Within PBE, TiVO4 (Cmmm, orthorhombic) is found to have a lattice parameter a of 6.518 Å, a b-axis length of 6.578 Å, a c of 2.906 Å, a crystal density of 4.340 g cm⁻³, an average nearest-neighbor distance of 1.937 Å and an average distance from V to its 6 nearest neighbors of 1.940 Å.
As measured, WSi2 (I4/mmm) has a = 3.211 Å (tetragonal). Within PBEsol, tetragonal WSi2 is found to have a lattice parameter a of 3.204 Å and a c of 7.820 Å.
A gallium substitutional on silicon (Ga_Si) (8-fold site) in C49 TiSi2 (Cmcm, orthorhombic) (under +1.5% of biaxial strain in the (010) plane, 4.17% Ga) was studied in PBE, where its lattice parameter a equals 3.600 Å, its b-axis length equals 13.46 Å, its c equals 3.632 Å, its avg. dopant–NN distance (8 neighbors) equals 2.656 Å and its relative change in volume per atom equals 0.227 %.
GaBAsSb (R3m, rhombohedral) was studied in PBEsol, where its lattice parameter a equals 3.843 Å, its c equals 19.10 Å, its crystal density equals 5.653 g cm⁻³, its average nearest-neighbor distance equals 2.223 Å and its smallest interatomic separation equals 2.077 Å.
As measured, SrAgSeF (P4/nmm) has a = 4.165 Å. SrAgSeF (P4/nmm) was studied in PBE, where its lattice parameter a equals 4.202 Å and its c equals 9.366 Å.
Sb substituting for S in α-GeS (Pnma) (1 in 16) was studied in PBEsol, where its lattice parameter a equals 10.23 Å, its b-axis length equals 3.677 Å, its c equals 4.244 Å, its avg. dopant–NN distance (3 neighbors) equals 2.723 Å and its relative change in volume per atom equals 1.779 %.
Within PBE, an oxygen substitutional on nitrogen (O_N) (site 3 of 4) in Al2Sc5N7 (R-3m, rhombohedral) (14.3% O) is found to have a lattice parameter a of 3.107 Å, a c of 53.49 Å, an avg. dopant–NN distance (6 neighbors) of 2.263 Å and a relative change in volume per atom of 0.174 %.
Br substituting for S (site 5 of 5) in Zn6S5Se (P3m1) (1 in 20) was studied in r²SCAN, where its lattice parameter a equals 3.869 Å, its c equals 18.93 Å, its avg. dopant–NN distance (4 neighbors) equals 2.660 Å and its relative change in volume per atom equals 1.808 %.
Within r²SCAN, ordered In0.75Al0.25P0.75Sb0.25 (R3m, rhombohedral) is found to have a lattice parameter a of 4.205 Å and a c of 41.51 Å.
Within r²SCAN, an oxygen substitutional on nitrogen (O_N) (site 4 of 4) in ordered MgGe0.5Si0.5N2 (Pc, monoclinic) (1 in 16) is found to have a lattice parameter a of 5.116 Å, a b-axis length of 6.559 Å, a c of 5.377 Å, an avg. dopant–NN distance (4 neighbors) of 2.005 Å and a relative change in volume per atom of 1.203 %.
Zr substituting for Hf in HfVSi (P4/nmm) (12.5% Zr) was studied in r²SCAN, where its lattice parameter a equals 3.649 Å, its c equals 7.155 Å, its avg. dopant–NN distance (5 neighbors) equals 2.733 Å and its relative change in volume per atom equals 0.357 %.
A sheet of CoSBr was studied in PBE, where its lattice parameter a equals 3.402 Å, its b-axis length equals 4.417 Å, its average nearest-neighbor distance equals 2.293 Å, its vertical height h between the lowest and highest atoms equals 5.431 Å and its average distance from Co to its 6 nearest neighbors equals 2.308 Å.
Within PBEsol, a hafnium substitutional on zirconium (Hf_Zr) in ZrGeTe (P4/nmm, tetragonal) (25% Hf) is found to have a lattice parameter a of 3.858 Å, a c of 8.445 Å, an avg. dopant–NN distance (9 neighbors) of 2.919 Å and a relative change in volume per atom of -0.557 %.
As measured, MnSi (P213) has a = 4.548 Å (B20 (FeSi type)) and a density of 5.9 g/cm³ (cubic). Within PBE, B20 MnSi is found to have a lattice parameter a of 4.517 Å, a crystal density of 5.984 g cm⁻³, an average nearest-neighbor distance of 2.279 Å and a smallest interatomic separation of 2.279 Å.
Within r²SCAN, a tin substitutional on indium (Sn_In) (site 2 of 5) in AlIn5As6 (P1, triclinic) (1 in 10) is found to have a lattice parameter a of 4.294 Å, a b-axis length of 7.420 Å, a c of 11.32 Å, an avg. dopant–NN distance (4 neighbors) of 2.653 Å and a relative change in volume per atom of 1.429 %.
A nitrogen substitutional on oxygen (N_O) (site 3 of 5) in Y2Sc4O9 (R3, rhombohedral) (5.56% N) was studied in PBEsol, where its lattice parameter a equals 5.965 Å, its c equals 17.17 Å, its avg. dopant–NN distance (3 neighbors) equals 2.348 Å and its relative change in volume per atom equals 0.344 %.
SnGe2STe2 (P3m1) was studied in PBE, where its lattice parameter a equals 4.191 Å, its c equals 10.86 Å, its crystal density equals 5.543 g cm⁻³, its average nearest-neighbor distance equals 2.813 Å and its average distance from S to its 6 nearest neighbors equals 2.929 Å.
Within rev-vdW-DF2, a bismuth substitutional on selenium (Bi_Se) in ordered W0.5Mo0.5Se0.5Te1.5 (P3m1, trigonal) (1 in 4) is found to have a lattice parameter a of 3.505 Å, a c of 13.76 Å, an avg. dopant–NN distance (3 neighbors) of 2.827 Å and a relative change in volume per atom of 1.272 %.
Within PBE, NbTaO5 (Pmc21, orthorhombic) is found to have a lattice parameter a of 3.593 Å, a b-axis length of 12.05 Å and a c of 5.742 Å.
Within PBEsol, a silicon substitutional on aluminum (Si_Al) in AlCo (P213, cubic) (12.5% Si) is found to have a lattice parameter a of 4.524 Å, an avg. dopant–NN distance (13 neighbors) of 2.576 Å and a relative change in volume per atom of -1.346 %.
Within PBE, a lanthanum substitutional on yttrium (La_Y) (site 2 of 2) in C-type Y2O3 (1 in 16) is found to have a lattice parameter a of 10.71 Å, an avg. dopant–NN distance (6 neighbors) of 2.414 Å and a relative change in volume per atom of 1.297 %.
Within r²SCAN, an indium substitutional on tin (In_Sn) in ordered Sn0.25Si0.75 (R-3m, rhombohedral) (1 in 8) is found to have a lattice parameter a of 4.030 Å, a c of 40.08 Å, an avg. dopant–NN distance (4 neighbors) of 2.544 Å and a relative change in volume per atom of -0.199 %.
An aluminum substitutional on tin (Al_Sn) (site 2 of 2) in ordered Sn0.2Si0.8 (Cm, monoclinic) (1 in 6) was studied in PBEsol, where its lattice parameter a equals 6.861 Å, its b-axis length equals 3.968 Å, its c equals 16.56 Å, its avg. dopant–NN distance (4 neighbors) equals 2.418 Å and its relative change in volume per atom equals -1.341 %.
A (001) film of Al2CuMg (about 11 Å thick) was studied in PBEsol, where its lattice parameter a equals 3.983 Å, its b-axis length equals 9.230 Å, its average nearest-neighbor distance equals 2.522 Å and its vertical height h between the lowest and highest atoms equals 9.737 Å.
An indium substitutional on tin (In_Sn) (site 2 of 4) in Sn7La3 (Cmmm, orthorhombic) (7.14% In) was studied in PBE, where its lattice parameter a equals 4.660 Å, its b-axis length equals 26.18 Å, its c equals 4.721 Å, its avg. dopant–NN distance (10 neighbors) equals 3.365 Å and its relative change in volume per atom equals -0.212 %.
ordered Hg0.5Zn0.5Se0.5Te0.5 (R3m, rhombohedral) was studied in r²SCAN, where its lattice parameter a equals 4.348 Å and its c equals 21.23 Å.
When Mo3NaSe3 (P63/m) is measured, a = 8.629 Å. Mo3NaSe3 (P63/m, hexagonal) was studied in PBE, where its lattice parameter a equals 8.845 Å and its c equals 4.510 Å.
Measurements on FePS3 (C2/m) find a = 5.95 Å (on the paper's own axes) and a density of 3.1 g/cm³ (X-ray density, X-ray diffraction). FePS3 (C2/m, monoclinic) was studied in rev-vdW-DF2, where its lattice parameter a equals 5.832 Å, its b-axis length equals 10.15 Å, its c equals 6.566 Å, its crystal density equals 3.271 g cm⁻³, its average nearest-neighbor distance equals 2.130 Å and its β angle of the conventional unit cell equals 107.1 degrees.
Within PBE, a copper substitutional on lead (Cu_Pb) in SnNi3PbS2 (R-3m, rhombohedral) (1 in 4) is found to have a lattice parameter a of 5.481 Å, a c of 13.73 Å, an avg. dopant–NN distance (6 neighbors) of 2.698 Å and a relative change in volume per atom of -3.475 %.
A hafnium substitutional on tantalum (Hf_Ta) (site 1 of 3) in Ta5Zr2C7 (P-1, triclinic) (1 in 10) was studied in PBEsol, where its lattice parameter a equals 3.184 Å, its b-axis length equals 5.528 Å, its c equals 9.568 Å, its avg. dopant–NN distance (6 neighbors) equals 2.283 Å and its relative change in volume per atom equals 0.767 %.
Within PBEsol, VNbN2 (Pmm2, orthorhombic) is found to have a lattice parameter a of 2.750 Å, a b-axis length of 2.838 Å and a c of 4.893 Å.
When TiN (NaCl type, Fm-3m) is measured, the density is 5.44 g/cm³. Within PBEsol, TiN (P-6m2, hexagonal) is found to have a lattice parameter a of 2.871 Å, a c of 2.675 Å, a crystal density of 5.382 g cm⁻³, an average nearest-neighbor distance of 2.130 Å and an average distance from Ti to its 6 nearest neighbors of 2.130 Å.